## β-Mg2O4Si, at 20 GPa
PBEsol results
theoretical Eg^dir: 5.237 eV
expt.: Mg2O4Si (forsterite, olivine, Pnma) at ambient pressure: band gap 8.8 eV (approximate)

## GaN [P63/mmc]
r2SCAN+rVV10 results
theoretical Eg^dir: 1.965 eV
expt.: GaN (wurtzite, P63mc): band gap 3.4 eV (optical)

## HfSSe [C2/m], at 3 GPa
r2SCAN+rVV10 results
theoretical Eg^dir: 0.805 eV

## CaMn2Rb2Te4 [C2/m], cell parameters taken from Cs2CaMn2Te4
r2SCAN results
theoretical Eg^dir: 2.173 eV

## Ba3Br14SrZn3 [P31m]
HSE06 results
theoretical Eg^dir: 4.173 eV

## R-Nb2O5 [C2/m], (010) in-plane biaxial strain of -1%
HSE06 results
theoretical Eg^dir: 4.554 eV
hole effective mass (harmonic mean over directions): 1.852 m_0
strain energy: 2.836 meV per atom
direction-averaged in-plane stress σip (positive for tension): -3.026 GPa
expt.: unstrained Nb2O5 (orthorhombic, Pbam): band gap 3.5 eV

## BeCd6S3Te4 [R3m], at 8 GPa
r2SCANh results
theoretical Eg^dir: 1.060 eV

## TiPt2S6 [R-3], at 3 GPa
r2SCAN+D3(BJ) results
theoretical Eg^dir: 0.896 eV

## Bi2FePdTi2 [I-42d], at 2.5 GPa
DD-r2SCANH results
theoretical Eg^dir: 1.073 eV

## C3H3IN2O3 [P2_1/m]
HSE06+D3(BJ) results
theoretical Eg^dir: 3.974 eV

## Cu2Se3Si [Cc], (010) in-plane biaxial strain of +0.75%
AM05 results
theoretical Eg^dir: 0.352 eV

## HfSe2 [P6_3/mmc]
HSE06+D3(BJ) results
theoretical Eg^dir: 1.366 eV
relative total energy (Pnma phase taken as zero): 36.75 meV per atom
expt.: HfSe2 (1T, P-3m1): smallest direct gap 2.02 eV (reflectivity)

## O3SrZr [Cmcm], at 5 GPa
PBEsol results
theoretical Eg^dir: 3.643 eV

## Ge3PbTe4 [Pm]
r2SCAN-L results
remark: doubtful: the cells may differ in a second way, such as a distortion that only some of them made, so their differences needn't come from the stated change
theoretical Eg^dir: 0.899 eV

## ordered GeSe0.5Te0.5, 2D sheet, biaxial in-plane strain ε = +0.75%
GW (G₀W₀@r2SCAN) results
theoretical Eg^dir: 1.214 eV

## C4H12F4O2Se2Sn2 [P-1], uniaxial strain ε = -1.2% along [100]
ωB97X results
theoretical Eg^dir: 9.642 eV

## Rb2AgBiF6 [Fm-3m], on the lattice of Rb2AgYF6
DD-r2SCANH results
theoretical Eg^dir: 6.746 eV
median of the energy distribution of optical transitions: 14.33 eV

## Cu2O2Sr [I4_1/amd], (110) in-plane biaxial strain of +1.5%
DD-RSH-CAM results
theoretical Eg^dir: 4.011 eV
expt.: Cu2O2Sr (I41/amd): optical gap 3.34 eV (at an unstated temperature, by spectroscopic ellipsometry, on a polycrystal)

## ordered BaS0.25Se0.75 [R-3m]
HSE06 results
theoretical Eg^dir: 3.123 eV
hole effective mass (harmonic mean over directions): 0.533 m_0

## NaSrSb [P63/mmc], +1% uniaxial strain along [1-100]
TPSSh results
theoretical Eg^dir: 0.327 eV
strain energy: 0.123 meV per atom
uniaxial normal stress (compression negative): 0.147 GPa

## Pb4S4SeZn [R3m]
TPSS results
theoretical Eg^dir: 0.936 eV

## ordered Mg0.75Zn0.25Se0.75Te0.25 [Pm]
GW (G₀W₀@PBEsol) results
theoretical Eg^dir: 3.059 eV

## KO3Ta [Pm-3m], (110) in-plane biaxial strain of +0.5%
HSE06 results
theoretical Eg^dir: 4.111 eV
strain energy: 0.740 meV per atom
direction-averaged in-plane stress σip (positive for tension): 2.119 GPa
expt.: unstrained KO3Ta (Pm-3m): smallest direct gap 4.15 eV (295 K, spectroscopic ellipsometry)

## Kr [P6_3/mmc]
HSE06+D3 results
theoretical Eg^dir: 8.649 eV
expt.: Kr (solid, Fm-3m): band gap 11.61 eV